Computed values

CoCu3 (#65) by EAM (force field) => average volume per atom 11.6 Å³/atom
AgCuPdSn (#6), biaxial ε_∥ = +1.2%, (100) plane by r2SCAN => average volume per atom 16.5 Å³/atom
YTaO4 (#4) by PBEsol => hole eff. mass (directional harmonic avg.) 1.848 m₀, arithmetic mean of the Voigt and Reuss shear moduli 87.03 GPa, E_VRH 222.3 GPa, Poisson's ratio (Hill) 0.277, polycrystalline longitudinal sound velocity 5.984 km/s [measured: YTaO4 (P2/c): Young's modulus 182 GPa (film, nanoindentation)]
rock-salt HfC, +2.25% [001]/[110] shear strain by PET-MAD-S 1.6 (machine-learned potential) (remark: without LO-TO splitting) => highest phonon wavenumber at q = 0 (without LO–TO splitting) 419 1/cm